Simulation summary

Crystal, Symmetry, System, Method, Remark, Result, experiment
MnPt2Ni9, "P4/mmm, No. 123", -, PBEsol, doubtful: it includes the strain energy of another functional's geometry, formation energy 0.0 eV per atom, -
L12 YPd3, "Pm-3m, No. 221", -, PET-OMat-S (machine-learned potential), -, formation energy -0.9 eV per atom, formation enthalpy = -316 kJ/mol (direct synthesis calorimetry)
ordered ZnS0.8Te0.2, "R3m, No. 160", -, vdW-DF-cx, -, volume 21 Å³ per atom, -
Ba2ZnMoO6, Fm-3m, -, SCAN, -, calculated band gap 2.6 eV, -
InAl2BSb4, "R3m, No. 160", -, PET-MAD-S 1.6 (machine-learned potential), -, volume 28 Å³ per atom, -
BiSb3Se6, -, nanosheet, HSE06@PBE, -, calculated band gap 1.0 eV, -
diamond-cubic Ge, Fd-3m, -, rev-vdW-DF2, -, shear modulus (Hill average) 40.80 GPa; Young's modulus (Hill average) 99.78 GPa; elastic constant C11 100.9 GPa; elastic constant C12 39.60 GPa; elastic constant C44 49.40 GPa; Poisson's ratio (Hill average) 0.223, "shear modulus = 55 GPa (polycrystal, 298 K), Young's modulus = 133 GPa (polycrystal, 298 K), C11 = 128.9 GPa (single crystal, 298 K), C12 = 48.26 GPa, C44 = 66.8 GPa (single crystal, 298 K), Poisson's ratio = 0.26 (diamond, 300 K)"
NaMnSb, "P4/nmm, No. 129", "+2% uniaxial deformation along [110], cell otherwise fixed", PBEsol, -, net magnetic moment 0.0 μB per atom, -
ordered Hf0.75Ti0.25N, "Pm-3m, No. 221", "biaxial ε∥ = +1.5%, (001) plane", PBE, -, volume 12 Å³ per atom, -
PbZn5S3Se3, "Cm, No. 8", -, PET-MAD-S 1.6+D3(BJ) (machine-learned potential), -, volume 23 Å³ per atom, -
ordered Zr0.5Ti0.5O2, "Cm, No. 8", uniaxial strain ε = +1.6% along [010], PBE, -, calculated band gap 3.1 eV, "unstrained Zr0.5Ti0.5O2 (alloy, Pbcn): band gap = 3.65 eV (diffuse reflectance at room temperature)"
HfSnS4, -, "nanosheet, uniaxial strain of +1.5% parallel to the shortest primitive vector", PBEsol, -, transverse strain in the plane -0.374 %, -